{"formula": "Ga2Se3", "sg": "C2/m", "xc": "r2SCAN and r2SCAN+rVV10", "electronic permittivity": 6.69, "ionic permittivity": 3.97, "refractive index": 2.59, "birefringence": 0.518, "reflectance below the gap": 0.196, "electronic polarisability [Å³ per formula unit]": 19.6, "measured": "Ga2Se3 (F-43m): refractive index = 2.7 (Wemple-DiDomenico fit to the index from reflectance below the gap); Ga2Se3 (phase not stated): electronic permittivity = 8.9"}
{"formula": "Rb7Au5O2", "sg": "Immm", "xc": "r²SCAN", "electronic permittivity": 4.28, "ionic permittivity": 4.93, "refractive index": 2.07, "birefringence": 0.096, "reflectance below the gap": 0.121, "electronic polarisability [Å³ per formula unit]": 54.7}
{"formula": "Ag₆S₈TaV", "sg": "P-4m2", "xc": "HSE", "electronic permittivity": 4.55, "refractive index": 2.13, "birefringence": 0.001, "reflectance below the gap": 0.131, "electronic polarisability [Å³ per formula unit]": 55.0}
{"formula": "BSe₃Tl₃", "sg": "P2₁/m", "xc": "r2SCAN and r2SCAN+rVV10", "electronic permittivity": 8.76, "ionic permittivity": 17.7, "refractive index": 2.96, "birefringence": 0.320, "reflectance below the gap": 0.245, "electronic polarisability [Å³ per formula unit]": 32.7}
{"formula": "Ba₄Mn₂O₇", "sg": "Cmce", "xc": "HSE", "electronic permittivity": 4.37, "refractive index": 2.09, "birefringence": 0.016, "reflectance below the gap": 0.125, "electronic polarisability [Å³ per formula unit]": 26.8}
{"formula": "Cs₂F₆KMn", "sg": "I4/mmm", "xc": "r2SCAN+U and HSE06", "electronic permittivity": 2.25, "ionic permittivity": 4.63, "refractive index": 1.50, "birefringence": 0.030, "reflectance below the gap": 0.040, "electronic polarisability [Å³ per formula unit]": 12.9}
{"formula": "Na₂Ni(SeO₄)₂·2H₂O", "sg": "P-1", "xc": "HSE", "electronic permittivity": 2.67, "refractive index": 1.63, "birefringence": 0.056, "reflectance below the gap": 0.058, "electronic polarisability [Å³ per formula unit]": 17.2}
{"formula": "Cd₂HgS₃", "sg": "Cmc2₁", "xc": "r2SCAN and r2SCAN+rVV10", "electronic permittivity": 6.33, "ionic permittivity": 5.09, "refractive index": 2.51, "birefringence": 0.023, "reflectance below the gap": 0.186, "electronic polarisability [Å³ per formula unit]": 23.1}
{"formula": "CdGaSSb", "sg": "R3m", "xc": "r2SCAN and r2SCAN+rVV10", "electronic permittivity": 9.21, "ionic permittivity": 2.97, "refractive index": 3.04, "birefringence": 0.242, "reflectance below the gap": 0.254, "electronic polarisability [Å³ per formula unit]": 18.7}
{"formula": "CdZnTeSe", "sg": "R3m", "xc": "r2SCAN and r2SCAN+rVV10", "electronic permittivity": 7.12, "ionic permittivity": 2.99, "refractive index": 2.67, "birefringence": 0.004, "reflectance below the gap": 0.207, "electronic polarisability [Å³ per formula unit]": 18.1}
{"formula": "Ba₄MnO₈Ta", "sg": "Cmmm", "xc": "HSE", "electronic permittivity": 4.14, "refractive index": 2.04, "birefringence": 0.060, "reflectance below the gap": 0.116, "electronic polarisability [Å³ per formula unit]": 27.1}
{"formula": "strontium thioindate", "sg": "Cccm", "xc": "r2SCAN and r2SCAN+rVV10", "electronic permittivity": 5.20, "ionic permittivity": 4.66, "refractive index": 2.28, "birefringence": 0.295, "reflectance below the gap": 0.152, "electronic polarisability [Å³ per formula unit]": 25.0}
{"formula": "Zn2V3O8", "sg": "R-3m", "xc": "HSE", "electronic permittivity": 5.31, "refractive index": 2.31, "birefringence": 0.523, "reflectance below the gap": 0.156, "electronic polarisability [Å³ per formula unit]": 19.9}
{"formula": "Ba₃In₂O₅Se", "sg": "P4/mmm", "xc": "r²SCAN", "electronic permittivity": 4.78, "ionic permittivity": 27.3, "refractive index": 2.19, "birefringence": 0.024, "reflectance below the gap": 0.139, "electronic polarisability [Å³ per formula unit]": 27.8}
{"formula": "Ba₂FeO₅Sc", "sg": "P2₁/m", "xc": "HSE", "electronic permittivity": 4.01, "refractive index": 2.00, "birefringence": 0.021, "reflectance below the gap": 0.112, "electronic polarisability [Å³ per formula unit]": 16.7}
{"formula": "Br₃Gd₂N", "sg": "P-1", "xc": "HSE", "electronic permittivity": 4.12, "refractive index": 2.03, "birefringence": 0.103, "reflectance below the gap": 0.116, "electronic polarisability [Å³ per formula unit]": 19.3}